Computed values

With optB88-vdW, we obtain for TiZrS2Se2 in P3m1, no. 156 ((0001) in-plane biaxial strain of -3%) an atomic volume of 21.9 Å³ per atom.

With PBEsol, we obtain for Sn2GeSi3N8 in Pm, no. 6 ((001) in-plane biaxial strain of +0.75%) a cell length a of 7.978 angstrom, a lattice parameter b of 3.119 angstrom, a unit cell dimension c of 7.970 angstrom, a density of 4.781 g/cm³, a mean distance to the closest neighbouring atom of 1.803 angstrom and a distance from germanium to the closest atom in its first coordination shell of 1.811 angstrom.

With PET-MAD-S 1.6 (machine-learned potential), we obtain for Zn8S5Se3 in P3m1, no. 156 ((0001) in-plane biaxial strain of -1%) a ΔE vs. the undeformed cell of 1.869 meV/atom and a ⟨σ∥⟩ (tension positive) of -1.461 GPa.

Calculations on Fe3CoNi8 in P2/m (-1.5% biaxial strain in the (010) plane) with r2SCAN yield a net spin moment of 1.35 μB per atom.

With SevenNet-0 (machine-learned potential), we obtain for Mg5ZnS6 in C2/m (+2% uniaxial strain along [100]) a ΔE vs. the undeformed cell of 2.100 meV/atom and a uniaxial normal stress (compression negative) of 1.907 GPa.

Calculations on Sn4SeTe7 in P3m1, no. 156 with rev-vdW-DF2 yield a density of 6.490 g/cm³, a mean distance to the closest neighbouring atom of 3.041 angstrom, a cell length a of 4.138 angstrom, a unit cell dimension c of 24.96 angstrom and an average nearest-neighbor distance at the 6-coordinate Sn site of 3.068 angstrom.

Calculations on Ti2Mn3O8 (titanium manganese oxide) in Cmce, no. 64 with PBE+U yield an enthalpy of formation of -2.64 eV atom⁻¹.

With PBE, we obtain for Ag2PbO2 in C2/c (-1% uniaxial strain along [100]) a cell length a of 8.710 angstrom, a lattice parameter b of 9.155 angstrom, a unit cell dimension c of 6.217 angstrom, a density of 8.112 g/cm³, a mean distance to the closest neighbouring atom of 2.138 angstrom and a distance from lead to the closest atom in its first coordination shell of 2.275 angstrom. When Ag2PbO2 (C2/c) is measured, b = 8.704 Å (crystal structure refinement, on the paper's own axes).

With PBE, we obtain for Y2InN3 (yttrium indium nitride) in Immm, no. 71 a cell length a of 3.441 angstrom, a lattice parameter b of 4.883 angstrom, a unit cell dimension c of 10.16 angstrom, a density of 6.509 g/cm³ and a mean distance to the closest neighbouring atom of 2.411 angstrom.

Calculations on CdSb (cadmium antimonide) in Pbca, no. 61 ((010) in-plane biaxial strain of -3%) with r2SCAN+rVV10 yield a computed smallest direct gap of 0.456 eV.

Calculations on W3Ni2 in P4/mmm with SevenNet-0 (machine-learned potential) yield a bulk modulus B of 297 GPa.

With PBEsol, we obtain for intermetallic Hf3ZrMo8 in R3m, no. 160 ((0001) in-plane biaxial strain of -1.6%) a density of states within about 0.4 eV of the Fermi energy of 0.596 states/eV per atom, a ΔE vs. the undeformed cell of 8.891 meV/atom and a ⟨σ∥⟩ (tension positive) of -5.109 GPa.

Calculations on intermetallic Au2In5 in I4/mmm, no. 139 (8 GPa) with TPSS yield an atomic volume of 20.5 Å³ per atom.

Calculations on L12 NiFe3 with PBEsol yield an atomic volume of 10.5 Å³ per atom.

Calculations on Cd3Pb3S2Se4 in P4mm, no. 99 with r2SCAN yield an atomic volume of 25.6 Å³ per atom.

With PBE+U, we obtain for EuPd2Ag3 in P6322 a net spin moment of 1.18 μB per atom.